Simulation summary

Formula, Symmetry, Functional, Remark, Result, expt.
C38H32As2, C2, hybrid DFT (HSE06), -, calculated lowest direct bandgap 4.45 eV; calculated band gap including spin-orbit coupling 4.42 eV, -
silver chloride AgCl2, C2/m, hybrid DFT (HSE06), -, calculated lowest direct bandgap 1.48 eV, -
rubidium terbium dysprosium sulfide Rb2TbDyS4, P2/m, r2SCAN+rVV10, 4f levels left out, calculated lowest direct bandgap 2.58 eV, -
lutetium bismuth oxide LuBiO4, I41/a, DFT (r2SCAN), -, calculated lowest direct bandgap 1.20 eV; calculated band gap including spin-orbit coupling 1.09 eV, -
barium actinium zinc oxide BaAc2ZnO5, I4/mcm, hybrid DFT (HSE06), -, calculated lowest direct bandgap 5.00 eV; calculated band gap including spin-orbit coupling 4.81 eV; calculated spin-orbit-corrected direct band-gap energy 4.86 eV, -
KBaSbS4, P21/m, hybrid DFT (HSE06), -, calculated lowest direct bandgap 2.94 eV; calculated band gap including spin-orbit coupling 2.94 eV; calculated spin-orbit-corrected direct band-gap energy 2.94 eV, -
calcium vanadium oxide CaV2O4, Fddd, hybrid DFT (HSE06), -, calculated lowest direct bandgap 2.70 eV, "CaV2O4 (Pnma): optical gap 0.07 eV (onset of optical conductivity, optical conductivity from reflectivity)"
C5H7N11O6, P-1, hybrid DFT (HSE06), -, calculated lowest direct bandgap 2.97 eV; calculated band gap including spin-orbit coupling 2.94 eV, -
cesium rubidium beryllium oxide Cs2Rb4Be2O5, C2/m, hybrid DFT (HSE06), -, calculated lowest direct bandgap 3.79 eV; calculated band gap including spin-orbit coupling 3.79 eV, -
potassium bismuth nickel oxide K3BiNi2O6, C2/m, hybrid DFT (HSE06), -, calculated lowest direct bandgap 2.84 eV; calculated band gap including spin-orbit coupling 2.84 eV, -
hexagonal Y2O2S, P-3m1, hybrid DFT (HSE06), -, calculated lowest direct bandgap 4.39 eV; calculated band gap including spin-orbit coupling 4.11 eV, band gap 4.8 eV
barium platinum plutonium sulfide BaPtPuS3, Cmcm, hybrid DFT (HSE06), -, calculated lowest direct bandgap 0.72 eV, -
In2TeO6, P42/mnm, hybrid DFT (HSE06), -, calculated lowest direct bandgap 2.45 eV; calculated band gap including spin-orbit coupling 2.46 eV; calculated spin-orbit-corrected direct band-gap energy 2.46 eV, -
tantalum rhodium gallium antimonide Ta2Rh2GaSb, I-42d, hybrid DFT (HSE06), -, calculated lowest direct bandgap 1.34 eV; calculated band gap including spin-orbit coupling 1.26 eV; calculated spin-orbit-corrected direct band-gap energy 1.26 eV, -
chalcopyrite BeGeAs2, -, hybrid DFT (HSE06), -, calculated lowest direct bandgap 1.71 eV; calculated band gap including spin-orbit coupling 1.18 eV; calculated spin-orbit-corrected direct band-gap energy 1.59 eV, -
rubidium cobalt chloride Rb2CoCl4, Pnma, hybrid DFT (HSE06), -, calculated lowest direct bandgap 4.59 eV, -
CsLu(BH4)4, I41/a, hybrid DFT (HSE06), -, calculated lowest direct bandgap 7.67 eV; calculated band gap including spin-orbit coupling 7.57 eV, -
CsNaZnI4, P21/m, r2SCAN+rVV10, -, calculated lowest direct bandgap 3.65 eV; calculated band gap including spin-orbit coupling 3.42 eV, -
KPrSeS, R3m, hybrid DFT (HSE06), 4f levels left out, calculated lowest direct bandgap 3.35 eV, -
C18H14O2, P-1, hybrid DFT (HSE06), -, calculated lowest direct bandgap 2.85 eV; calculated band gap including spin-orbit coupling 2.79 eV, -
C12H12FN5O3, P-1, hybrid DFT (HSE06), -, calculated lowest direct bandgap 4.52 eV; calculated band gap including spin-orbit coupling 4.47 eV, -
C16H18Cu3N2O18P4, P-1, hybrid DFT (HSE06), -, calculated lowest direct bandgap 4.05 eV, -
LaZrSbO6, P312, hybrid DFT (HSE06), -, calculated lowest direct bandgap 5.08 eV; calculated band gap including spin-orbit coupling 5.07 eV; calculated spin-orbit-corrected direct band-gap energy 5.07 eV, -
C12H15N5O5, P-1, hybrid DFT (HSE06), -, calculated lowest direct bandgap 2.71 eV; calculated band gap including spin-orbit coupling 2.66 eV, -
CuMn3Cr2(PO4)6, P1, hybrid DFT (HSE06), -, calculated lowest direct bandgap 0.97 eV, -
K2FePt2O6, C2/m, hybrid DFT (HSE06), -, calculated lowest direct bandgap 1.73 eV; calculated band gap including spin-orbit coupling 1.77 eV, -
CsTl(BH4)2, R-3m, DFT (r2SCAN), -, calculated lowest direct bandgap 5.00 eV; calculated band gap including spin-orbit coupling 4.57 eV, -
strontium hafnium oxide Sr2HfO4, I41/acd, hybrid DFT (HSE06), -, calculated lowest direct bandgap 5.59 eV; calculated band gap including spin-orbit coupling 5.54 eV; calculated spin-orbit-corrected direct band-gap energy 5.54 eV, -
LuPoBr, Pmmn, hybrid DFT (HSE06), -, calculated lowest direct bandgap 1.66 eV; calculated band gap including spin-orbit coupling 0.97 eV; calculated spin-orbit-corrected direct band-gap energy 1.21 eV, -
RbCuHfSe3, P21/m, hybrid DFT (HSE06), -, calculated lowest direct bandgap 1.14 eV; calculated band gap including spin-orbit coupling 1.08 eV; calculated spin-orbit-corrected direct band-gap energy 1.11 eV, "RbCuHfSe3 (Cmcm): band gap 1.2 eV (powder, diffuse reflectance)"
Mg(HSO4)2, P21/c, GW (G0W0 from r2SCAN), -, calculated lowest direct bandgap 10.02 eV; renormalisation factor Z at the valence-band maximum 0.82; quasiparticle weight at the conduction band minimum 0.88, -
strontium uranium oxide Sr2U2O7, Imma, hybrid DFT (HSE06), -, calculated lowest direct bandgap 3.55 eV, -